DFT-HSE06 run on trigonal Tm2O2(CN2) (space group P-3m1, trigonal) (remark: 4f levels left out) finished: calculated smallest direct gap = 5.27 eV
DFT-HSE06 run on tetragonal AgHg2AlS4 (space group I-42m, tetragonal) finished: calculated smallest direct gap = 1.58 eV, calculated band gap in the presence of spin-orbit coupling = 1.56 eV, volumetric mass density = 5.84 g/cm^3, energy relative to competing phases = 5 meV/atom
DFT-HSE06 run on orthorhombic LaYTe3 (space group Cmcm, orthorhombic) finished: calculated smallest direct gap = 1.06 eV, calculated band gap in the presence of spin-orbit coupling = 0.37 eV
DFT-HSE06 run on tetragonal spinel CoMn2O4 finished: calculated smallest direct gap = 2.88 eV, volumetric mass density = 5.10 g/cm^3, energy relative to competing phases = -40 meV/atom
DFT-HSE06 run on rhombohedral Sr3DyRhO6 (space group R-3c, rhombohedral) (remark: 4f levels left out) finished: calculated smallest direct gap = 4.17 eV
DFT-HSE06 run on monoclinic CdSbP (space group C2, monoclinic) finished: calculated smallest direct gap = 1.35 eV, calculated band gap in the presence of spin-orbit coupling = 0.70 eV
DFT-HSE06 run on GeSiTe3 (space group R-3) finished: calculated smallest direct gap = 2.35 eV, volumetric mass density = 4.27 g/cm^3, energy relative to competing phases = 18 meV/atom
DFT-HSE06 run on monoclinic SnW2O8 (space group P2/c, monoclinic) finished: calculated smallest direct gap = 4.43 eV, calculated band gap in the presence of spin-orbit coupling = 4.34 eV, volumetric mass density = 7.53 g/cm^3, energy relative to competing phases = 81 meV/atom
DFT-HSE06 run on antiperovskite Ca3SnO (space group Pm-3m) finished: calculated smallest direct gap = 0.37 eV, calculated band gap in the presence of spin-orbit coupling = 0.23 eV
DFT-HSE06 run on Rb2PdF6 (space group Fm-3m) finished: calculated smallest direct gap = 4.58 eV
DFT-HSE06 run on Ag2ZnSnSeS3 (space group Cm) finished: calculated smallest direct gap = 1.12 eV
DFT-HSE06 run on orthorhombic Na2SnS2 (space group Pbcn, orthorhombic) finished: calculated smallest direct gap = 2.89 eV, calculated band gap in the presence of spin-orbit coupling = 2.89 eV
DFT-HSE06 run on orthorhombic BaMg2S3 (space group Immm, orthorhombic) finished: calculated smallest direct gap = 3.31 eV, calculated band gap in the presence of spin-orbit coupling = 2.92 eV, volumetric mass density = 3.39 g/cm^3, energy relative to competing phases = 25 meV/atom
DFT-HSE06 run on tetragonal RbLiSe (space group P4/nmm, tetragonal) finished: calculated smallest direct gap = 3.45 eV
DFT-HSE06 run on monoclinic Lu2WO6 (space group P2/c, monoclinic) finished: calculated smallest direct gap = 4.75 eV
r2SCAN+U run on kagome-staircase Ni3V2O8 finished: calculated smallest direct gap = 2.93 eV [experiment: band gap = 2.29 eV (Kagome staircase, single crystal, 300 K, optical absorption)]